Simulation summary

Q: What does PBEsol give for rhombohedral RuCo$_2$Ni$_2$Si$_{10}$ in R$\bar{3}$m (-1% (0001) biaxial strain)?
A: The lattice constant a is 3.735 Å, the lattice constant c is 48.10 Å, the density is 5.292 g/cm³, the mean distance to the nearest neighbour is 2.285 Å, the shortest distance from Co to its first shell of neighbours is 2.248 Å and the longest distance from Co to its first shell of neighbours is 2.319 Å.

Q: What does PBE give for trigonal Ta$_2$Nb$_5$VN$_8$ in P3m1 (under 6 GPa)?
A: The volume is 13 Å³/atom.

Q: What does r2SCAN give for CrB in Cmcm (+2% uniaxial strain along [010])?
A: The longest distance from B to its first shell of neighbours is 1.772 Å and the mean transverse strain is -0.437 %.

Task: estimate the PBE result for rhombohedral ordered Ge$_{1.5}$Si$_{1.5}$N$_4$ in R$\bar{3}$m (+0.5% (0001) biaxial strain).
Answer: hole mass (harmonic mean over directions) 0.666 m_e, energy relative to the unstrained cell 0.762 meV/atom and mean in-plane stress, positive in tension 3.281 GPa

Q: What does PBE+D3(BJ) give for BiSbSeTe2 in Cm (+2% biaxial strain in the (001) plane)?
A: The lattice constant a is 20.32 Å, the lattice constant b is 4.334 Å, the lattice constant c is 7.235 Å, the density is 7.020 g/cm³, the mean distance to the nearest neighbour is 2.933 Å and the shortest distance from Se to its first shell of neighbours is 2.772 Å.

Q: What does r2SCAN+D3(BJ) give for TaMo2ReS8 in P2/m (at 3 GPa)?
A: The longest distance from S to its first shell of neighbours is 2.433 Å and the change in volume is -5.219 %.

Q: What does LDA give for trigonal Cs$_4$WTeO$_6$ in P3 ([1$\bar{1}$00]–[11$\bar{2}$0] shear strain: +6.75%)?
A: The energy relative to the unstrained cell is 3.604 meV/atom and the shear stress is 0.689 GPa.

Task: estimate the MACE-MPA-0 (machine-learned potential) result for tetragonal ordered Sn$_{0.125}$Ge$_{0.125}$Si$_{0.75}$ in P$\bar{4}$2m.
Answer: shear modulus (Hill average) 38.44 GPa, Young's modulus (Hill average) 99.11 GPa, elastic constant C11 116.9 GPa, elastic constant C12 57.50 GPa, elastic constant C13 58.98 GPa and elastic constant C33 119.9 GPa

Q: What does rev-vdW-DF2 give for PbSe in F-43m?
A: The formation energy is -0.3 eV/atom.
As measured, PbSe (Fm-3m) has a formation enthalpy of -0.5332 eV/atom (298 K).

Q: What does PBE+D3(BJ) give for rutile-type SiO$_2$?
A: The calculated band gap is 4.9 eV.
When SiO2 (P42/mnm) is measured, the optical gap is 8.75 eV (single crystal, 290 K, optical absorption threshold).

Task: estimate the optB88-vdW result for Sn2TiTaO6 in Pmm2 (+2% biaxial strain in the (001) plane).
Answer: density of states within about 0.2 eV of the Fermi level 0.389 states/eV per atom, energy relative to the unstrained cell 9.099 meV/atom and mean in-plane stress, positive in tension 5.403 GPa

Task: estimate the PET-OMAD-S (machine-learned potential) result for hexagonal Zr$_3$Al in P6$_3$/mmc.
Answer: volume 20 Å³/atom
In the lab, Zr3Al (Pm-3m) shows a volume of 21.18 Å³/atom (diffraction).

Q: What does PET-OMat-S (machine-learned potential) give for orthorhombic TaZr$_2$MoB$_8$ in Pmmm?
A: The shear modulus (Hill average) is 203.3 GPa, the Young's modulus (Hill average) is 482.6 GPa, the Poisson's ratio (Hill average) is 0.187, the longitudinal speed of sound in a polycrystal is 8.198 km/s, the transverse speed of sound in a polycrystal is 5.087 km/s and the elastic Debye temperature is 785.2 K.

Q: What does r2SCAN give for trigonal Pt$_2$Cu$_3$ in P$\bar{3}$m1 (lattice fixed to that of Pt$_2$Al$_3$)?
A: The mean distance to the nearest neighbour is 2.540 Å and the mean distance from the Cu site to its first shell of neighbours is 2.752 Å.

Q: What does PBE give for orthorhombic NbReB in Fmmm (uniaxial strain ε = +1.5% along [001])?
A: The density of states within about 0.2 eV of the Fermi level is 0.683 states/eV per atom, the energy relative to the unstrained cell is 3.380 meV/atom and the uniaxial stress, positive in tension is 5.770 GPa.

Task: estimate the PBEsol result for orthorhombic V$_2$O$_5$ in Pmm2.
Answer: density 4.134 g/cm³, mean distance to the nearest neighbour 1.754 Å, lattice constant a 3.555 Å, lattice constant b 6.965 Å, lattice constant c 5.900 Å and mean distance from the V site to its first shell of neighbours 1.890 Å
Experiment gives V2O5 (Pmmn) a density of 3.35 g/cm³ (298 K).

Q: What does PBE+D3(BJ) give for hexagonal TiMoS$_4$ in P$\bar{6}$m2 (-1.5% (0001) biaxial strain) (remark: doubtful)?
A: The density of states within about 0.2 eV of the Fermi level is 0.179 states/eV per atom.

Task: estimate the PET-OMat-S (machine-learned potential) result for SrFeO2 in P4/mmm.
Answer: volume 14 Å³/atom
Experiment gives it a volume of 13.84 Å³/atom (diffraction).

Q: What does PBE give for trigonal ZrSi$_7$C$_8$ in P3m1?
A: The density is 3.558 g/cm³, the mean distance to the nearest neighbour is 1.916 Å, the lattice constant a is 3.148 Å, the lattice constant c is 20.88 Å and the mean distance from the Zr site to its 4 nearest neighbours is 2.125 Å.

Q: What does PET-OMat-S (machine-learned potential) give for tetragonal ordered Zr$_{0.5}$Ti$_{0.5}$S$_2$ in I$\bar{4}$m2 (-1% (110) biaxial strain)?
A: The energy relative to the unstrained cell is 0.965 meV/atom and the mean in-plane stress, positive in tension is -0.678 GPa.

Q: What does PBE give for monoclinic ordered Sn$_{0.5}$Si$_{0.5}$O$_2$ in Cc (remark: doubtful)?
A: The hole mass (harmonic mean over directions) is 5.601 m_e.

Task: estimate the PBEsol result for TiPbCSn in P3m1.
Answer: calculated band gap 0.0 eV

Q: What does PBEsol give for monoclinic Al$_4$GeO$_8$ in C2/m?
A: The hole mass (harmonic mean over directions) is 4.201 m_e.

Q: What does r2SCAN give for TlAlPAs in Pmm2?
A: The volume is 25 Å³/atom.